First-principles data

RPBE predicts that CoNiIn2 [P4/mmm] has a magnetic moment of 0.19 μB/atom.
HSEsol gives a 2D sheet of chromium(III) oxide chloride [Pmmn] (3 layers) a magnetic moment of 1.00 μB/atom.
HSE gives a 2D sheet of Na2ReI3Br3 a magnetic moment of 0.33 μB/atom.
GGA-PBEsol predicts that a 2D sheet of Na2ReI6 has a magnetic moment of 0.33 μB/atom.
r²SCAN predicts that FeCo [Pm-3m] has a magnetic moment of 2.38 μB/atom. Experiment gives FeCo (Pm-3m) a saturation moment per atom of 2.5 μB (ordered CsCl type, 298 K, atomically ordered, approximate value).
optB86b-vdW predicts that a 2D sheet of cobaltous chloride has a magnetic moment of 1.00 μB/atom.
GGA-PBE gives Co3NiCu2 [C2/m] a magnetic moment of 0.93 μB/atom.
GGA-PBE gives MnFePdNi [Ama2] a magnetic moment of 1.89 μB/atom.
GGA-PBE predicts that the (1 1 0) FeCo2Pd surface [P4mm] (3.7 Å film) has a magnetic moment of 1.75 μB/atom.
GGA-PBE predicts that the (1 0 1) fct CoPt surface (6.5 Å film) has a magnetic moment of 1.19 μB/atom.
GGA-PBEsol predicts that the (11-20) CoCu surface [R-3m] (7.4 Å film) has a magnetic moment of 0.82 μB/atom.
r²SCAN gives the (1 0 1) manganese distannide surface [I4/mcm] (8.2 Å film) a magnetic moment of 1.00 μB/atom.
GGA-PBEsol gives the (1 0 0) monoclinic sodium nickel dioxide surface (10.1 Å film) a magnetic moment of 0.25 μB/atom.
GGA-PBE predicts that a (100) slab of YMnAl (about 10 Å thick (on the ordered crystal's own axes)) has a magnetic moment of 0.90 μB/atom.
GGA-PBE predicts that L12 Ni3Fe [Pm-3m] has a magnetic moment of 1.18 μB/atom. Experiment gives it a saturation moment per atom of 1.183 μB (magnetic induction).
GGA-PBE gives the (0 1 0) iron diantimonide surface [Pnnm] (9.8 Å film) a magnetic moment of 0.49 μB/atom.
WC predicts that dhcp cobalt metal has a magnetic moment of 1.58 μB/atom. In the lab, Co (α) shows a saturation moment per atom of 1.71 μB.
r²SCAN+rVV10 gives CoRhAl2 [P4/mmm] a magnetic moment of 0.09 μB/atom.
GGA-PBEsol predicts that Mn2CuAl [Pmmm] has a magnetic moment of 1.34 μB/atom.
LDA gives Fe3Au5 [P2/m] a magnetic moment of 1.04 μB/atom.
GGA-PBEsol gives VPd3Ni2Si3 [Amm2] a magnetic moment of 0.13 μB/atom.
GGA-PBEsol gives a (010) film of CrMnAs2 (about 12 Å thick (on the ordered crystal's own axes), with Fe for the outermost Cr) a magnetic moment of 0.87 μB/atom.
rev-vdW-DF2 gives a 2D sheet of iron(III) oxychloride [Pmmn] (2 layers) a magnetic moment of 1.31 μB/atom.
r²SCAN predicts that the (1 0 0) ordered MnSi0.5Ge0.5 surface [P21] (4.6 Å film) has a magnetic moment of 1.47 μB/atom.
WC gives the (11-20) surface of MnBi [P63/mmc] (4.2 Å film) a magnetic moment of 1.69 μB/atom.
GGA-PBEsol predicts that the (1 1 0) MnCoPdNi surface [Pmm2] (6.3 Å film) has a magnetic moment of 1.63 μB/atom.
LDA predicts that Ni2MnFe [P4/mmm] has a magnetic moment of 1.81 μB/atom.
RPBE predicts that the (110) surface of bcc Fe [Im-3m] (9.9 Å film) has a magnetic moment of 2.34 μB/atom.
GGA-PBE gives the (11-20) CdMnSe2 surface [R3m] (6.4 Å film) a magnetic moment of 1.25 μB/atom.
GGA-PBE predicts that Co2Pd [P-3m1] has a magnetic moment of 1.28 μB/atom.
r²SCAN predicts that TiMo3CN3 [P3m1] has a magnetic moment of 0.09 μB/atom.
GGA-PBE predicts that a (110) slab of RuFe (about 8 Å thick, with Os for the outermost Ru) has a magnetic moment of 1.23 μB/atom.